- Ni9Zn7B4 (Pm), pH: 7: a Pourbaix diagram (r²SCAN, with tabulated energies of ions and oxides) thermodynamic driving force for aqueous decomposition at pH 7 and a potential of 0.7 V 2.28 eV atom⁻¹, dissolved plus gaseous atom fraction on an O- and H-free basis (pH = 7, E = 0.7 V) 100 %, volume ratio of oxygen-containing solid products to the parent phase at pH 7 and 0.7 V 0.0